Computed values

## Sc2HfIr2 (P-3m1)
r²SCAN results
remark: without LO-TO splitting
maximum zone-center phonon frequency (no LO-TO splitting): 260 cm-1

## NbO (Pm-3m), +1% strain applied along the [111] axis
LAK results
density of electronic states g(E) within roughly 0.2 eV on either side of the Fermi level: 0.334 states/eV per atom
total energy per atom referenced to zero strain: 1.051 meV atom⁻¹
applied uniaxial stress (σ > 0 for tension): 2.861 GPa

## ordered Mg<sub>0.5</sub>Zn<sub>0.5</sub>PbBr<sub>4</sub> (C2/m), -4.5% strain applied along the [010] axis
optB88-vdW results
remark: without LO-TO splitting
maximum zone-center phonon frequency (no LO-TO splitting): 265 cm-1

## PtMnO<sub>4</sub> (I4<sub>1</sub>md)
r²SCAN results
mean atomic volume: 10.0 Å³/atom

## Cu<sub>3</sub>Sr<sub>2</sub>O<sub>5</sub> (Cmmm)
PET-OMat-S (machine-learned potential) results
remark: without LO-TO splitting
maximum zone-center phonon frequency (no LO-TO splitting): 544 cm-1

## Sn3GeS8 (C2)
LDA results
remark: doubtful: it relaxed to a cell whose proportions differ from the given one's by over 8%
calculated VBM–CBM gap: 1.77 eV

## wurtzite HgS (P63mc)
CAM-B3LYP results
calculated E<sub>g</sub> (direct): 2.917 eV
measured: HgS (P3221): band gap 2.0 eV

## V<sub>2</sub>WTaS<sub>8</sub> (Pmm2), +0.8% (010) biaxial strain
HSE06+D3(BJ) results
net magnetic moment μ: 0.23 Bohr magnetons per atom

## MgCdHgTe3 (P3m1)
PBEsol results
G<sub>VRH</sub>: 13.13 GPa
Young's modulus (Voigt–Reuss–Hill average): 35.49 GPa
stiffness matrix element C11: 62.17 GPa
stiffness matrix element C12: 31.75 GPa
stiffness matrix element C13: 26.93 GPa

## Hf<sub>3</sub>CuN<sub>4</sub> (Pm-3m)
BEEF-vdW results
Poisson's ratio (Voigt–Reuss–Hill average): 0.264
longitudinal wave velocity of the polycrystalline aggregate: 6.015 km/s
aggregate shear-wave velocity V<sub>S</sub>: 3.404 km/s
elastic Debye temperature θ<sub>D</sub>: 501.4 K

## ZnCsAs (C2/m), at 1 GPa
PBEsol results
remark: without LO-TO splitting
maximum zone-center phonon frequency (no LO-TO splitting): 272 cm-1

## monoclinic Ga<sub>2</sub>S<sub>3</sub>, at 4 GPa
PBEsol results
ε(0): 10.9
measured: Ga2S3 (γ, F-43m) at ambient pressure: static permittivity 7.5 (298 K, infrared reflectivity)

## SnTiScN (P-6m2)
PBEsol results
bulk modulus B: 136 GPa

## ZrV3B4 (Pmm2)
r²SCAN results
density of electronic states g(E) within roughly 0.2 eV on either side of the Fermi level: 0.308 states/eV per atom

## SnIn<sub>2</sub>Pd<sub>9</sub> (P-3m1)
PBEsol results
formation energy from the elements: -0.48 eV per atom

## AgNaF<sub>2</sub> (P6<sub>3</sub>/mmc)
GW (G0W0@HSE06) results
calculated VBM–CBM gap: 5.10 eV

## TiNb2Al (P42/mmc)
BEEF-vdW results
formation energy from the elements: -0.20 eV per atom

## PbCo<sub>2</sub>Fe (Fm-3m)
PET-OMat-S (machine-learned potential) results
remark: without LO-TO splitting
maximum zone-center phonon frequency (no LO-TO splitting): 190 cm-1

## Al<sub>2</sub>GaBP<sub>4</sub> (R3m), +1.2% (0001) biaxial strain
PBEsol results
remark: doubtful
ε(0): 11.6

## Sc3C2 (P-3m1)
r²SCAN results
lattice constant a: 3.366 angstrom
lattice constant c: 8.485 angstrom
volumetric mass density: 3.169 g/cc
nearest-neighbor distance averaged over all atoms: 2.242 angstrom
smallest first-neighbour distance of scandium: 2.196 angstrom
longest Sc–neighbour distance in the first coordination sphere: 2.427 angstrom

## ZnCaBr<sub>2</sub> (R-3m)
PET-OMat-S (machine-learned potential) results
formation energy from the elements: -1.40 eV per atom

## ordered TiS<sub>1.25</sub>Se<sub>0.75</sub> (Pm)
r²SCAN+rVV10 results
formation energy from the elements: -1.49 eV per atom

## zircon (ZrSiO<sub>4</sub>), +4.5% (110) biaxial strain
r²SCAN results
remark: without LO-TO splitting
maximum zone-center phonon frequency (no LO-TO splitting): 943 cm-1
measured: unstrained ZrSiO4 (zircon, tetragonal, I41/amd): highest zone-centre phonon 1008 cm⁻¹ (Raman spectroscopy)

## Bi<sub>3</sub>SbS<sub>3</sub>Te<sub>3</sub> (Pm), -0.8% strain applied along the [010] axis
ωB97X results
calculated VBM–CBM gap: 4.77 eV

## La2IrGaSb (P4/mmm)
PBEsol results
density of electronic states g(E) within roughly 0.2 eV on either side of the Fermi level: 0.505 states/eV per atom
G<sub>VRH</sub>: 26.50 GPa
Young's modulus (Voigt–Reuss–Hill average): 70.95 GPa
stiffness matrix element C11: 113.4 GPa
stiffness matrix element C12: 62.05 GPa
stiffness matrix element C13: 25.88 GPa

## SrCF (C2/m)
mBJ results
m<sub>e</sub>*: 1.05 mₑ

## NiPtZr<sub>2</sub>Ge<sub>2</sub> (R3m)
LDA results
m<sub>e</sub>*: 1.37 mₑ

## Pd2Cu2InSn (I4mm), +0.8% biaxial strain in the (110) plane
PBEsol results
lowest Γ-point phonon frequency excluding acoustic modes (imaginary reported as negative): 73.77 cm-1

## Rb2AlH5 (P4/mmm)
HSE06 results
lowest Γ-point phonon frequency excluding acoustic modes (imaginary reported as negative): 68.32 cm-1

## Zr2Sn2PtS10 (P-3m1), at 0.5 GPa
vdW-DF-cx results
mean atomic volume: 21.1 Å³/atom

## Rh<sub>5</sub>Ti (Cmmm), at 15 GPa
r²SCAN results
density of electronic states g(E) within roughly 0.2 eV on either side of the Fermi level: 0.955 states/eV per atom

## RuAs<sub>4</sub> (P-1)
HSE06 results
calculated VBM–CBM gap: 1.19 eV